Compound	Symmetry	System	Theory	Remark	Result	measured
Mn8CN	No. 225	-	BEEF-vdW	-	density of states within about 0.4 eV of the Fermi level 1.306 states/eV per atom; spin polarisation near the Fermi level 24.22 %; largest spin moment on one atom 3.452 μB	-
AuPd9Ta2	No. 123	neutral Au on the Ta site (AuTa), 24-atom cell	PBEsol	-	density of states within about 0.4 eV of the Fermi level 0.662 states/eV per atom	-
FeAcSrO4	No. 107	-	r²SCAN	-	density of states within about 0.4 eV of the Fermi level 0.141 states/eV per atom; spin polarisation near the Fermi level -56.54 %; largest spin moment on one atom 3.873 μB	-
IrNb3	No. 223	vanadium-for-Ir substitution, 1 in 8	HSE06	-	density of states within about 0.4 eV of the Fermi level 0.500 states/eV per atom	-
TaZr3Mg5	No. 44	-	AM05	-	density of states within about 0.4 eV of the Fermi level 0.717 states/eV per atom	-
NiHfSi2	No. 11	-	r²SCAN	-	density of states within about 0.4 eV of the Fermi level 0.222 states/eV per atom	-
Si4GeSn3	Pmm2	neutral Si vacancy (site 3 of 3), 32-atom cell	vdW-DF3-opt1	-	density of states within about 0.4 eV of the Fermi level 0.263 states/eV per atom	-
MAX-phase GaMo2C	-	-	r2SCAN+D3(BJ)	-	density of states within about 0.4 eV of the Fermi level 0.542 states/eV per atom	-
Bi2In2Cu	No. 15	-	HSE06	doubtful	density of states within about 0.4 eV of the Fermi level 0.327 states/eV per atom	-
Sc6YSe7S	No. 25	far pair	vdW-DF3-opt2	-	density of states within about 0.4 eV of the Fermi level 0.459 states/eV per atom	-
InPd2SbBi	C2/m	-	PBEsol	-	density of states within about 0.4 eV of the Fermi level 0.357 states/eV per atom; shear modulus (Hill average) 26.66 GPa; Young's modulus (Hill average) 73.08 GPa; highest zone-centre vibration of the computed cell 187.7 cm⁻¹; Poisson's ratio (Hill average) 0.371; longitudinal speed of sound in a polycrystal 3.630 km/s	-
In2Pd4SnSbBi2	Cm	-	SOGGA	-	density of states within about 0.4 eV of the Fermi level 0.384 states/eV per atom; energy of mixing from InPd2SnBi and InPd2SbBi in the C2/m structure 0.049 meV/atom	-
V12CuGe3	Pmmm	neutral V vacancy (site 1 of 5), 32-atom cell	r²SCAN	-	density of states within about 0.4 eV of the Fermi level 1.072 states/eV per atom	-
Nb2CN	No. 36	B-for-N substitution (BN), 1 in 8	PBEsol	-	density of states within about 0.4 eV of the Fermi level 0.595 states/eV per atom	-
Sn3MgCa4	No. 15	neutral Ca on the Sn site (CaSn) (next to 8 Ca and 2 Sn), 32-atom cell	HSE06	doubtful	density of states within about 0.4 eV of the Fermi level 0.146 states/eV per atom	-
Ga2PdSc3	No. 123	-	OFR2	-	density of states within about 0.4 eV of the Fermi level 0.545 states/eV per atom	-
CuAu-type PtNi	-	-	r²SCAN	-	density of states within about 0.4 eV of the Fermi level 1.043 states/eV per atom; spin polarisation near the Fermi level -56.33 %; largest spin moment on one atom 0.906 μB	Ni0.5Pt0.5 (alloy, Fm-3m): ordered moment = 0.28 μB (for Ni, magnetic diffuse neutron scattering)
Cu3Au-type Ir3Ti	-	-	HSEsol	-	density of states within about 0.4 eV of the Fermi level 0.528 states/eV per atom	-
Ca2Ir3RhP4	C222	Te substituting for P (site 1 of 3), 1 in 12	LDA	-	density of states within about 0.4 eV of the Fermi level 0.494 states/eV per atom	-
InPt4La2Si3	No. 21	Ge-for-Si substitution (GeSi) (4-fold site), 1 in 9	PBEsol	-	density of states within about 0.4 eV of the Fermi level 0.523 states/eV per atom	-
InBaO3	No. 221	Hg-for-In substitution (HgIn), 1 in 7	SG4	-	density of states within about 0.4 eV of the Fermi level 0.754 states/eV per atom	-
Ga3Ta2Hf3	No. 193	Ge-for-Ga substitution (GeGa), 1 in 12	HISS	-	density of states within about 0.4 eV of the Fermi level 0.302 states/eV per atom	-
Zn4IrSc5	No. 123	Mg-for-Sc substitution (MgSc) (site 1 of 3), 1 in 20	r²SCAN	-	density of states within about 0.4 eV of the Fermi level 0.607 states/eV per atom	-
Sn2In3RhSc3	No. 157	neutral Sn monovacancy (VSn), 27-atom cell	sX-LDA	-	density of states within about 0.4 eV of the Fermi level 0.420 states/eV per atom	-
NiCo8B2Si4	No. 121	neutral Co monovacancy (VCo), 30-atom cell	optB88-vdW	-	density of states within about 0.4 eV of the Fermi level 0.815 states/eV per atom	-
IrLi6KO6	No. 166	neutral Ir on the Li site (IrLi), 28-atom cell	LDA	-	density of states within about 0.4 eV of the Fermi level 0.350 states/eV per atom; spin polarisation near the Fermi level -16.96 %; net spin moment of the cell 1.625 μB; largest spin moment on one atom 0.640 μB	-
Mg2YPd	Cmcm	-	BEEF-vdW	-	density of states within about 0.4 eV of the Fermi level 0.585 states/eV per atom	-
TaCrF6	No. 123	-	vdW-DF2	-	density of states within about 0.4 eV of the Fermi level 0.482 states/eV per atom; spin polarisation near the Fermi level -0.87 %; largest spin moment on one atom 3.197 μB	-
SnGaZnSb3	No. 44	neutral Sn on the Ga site (SnGa), 30-atom cell	HSE06	doubtful	density of states within about 0.4 eV of the Fermi level 0.142 states/eV per atom	-
ordered TiW0.5Mo0.5Te4	No. 187	-	MS-PBEl	-	density of states within about 0.4 eV of the Fermi level 0.326 states/eV per atom	-
ordered Hf0.8Zr0.2S1.6Te0.4	No. 156	Se-for-S substitution (SeS) (site 2 of 8), 1 in 24	rVV10	-	density of states within about 0.4 eV of the Fermi level 0.253 states/eV per atom	-
CaPt2In7	Fmmm	-	PBEsol	doubtful: it relaxed to a cell whose proportions differ from the given one's by over 8%	density of states within about 0.4 eV of the Fermi level 0.358 states/eV per atom	-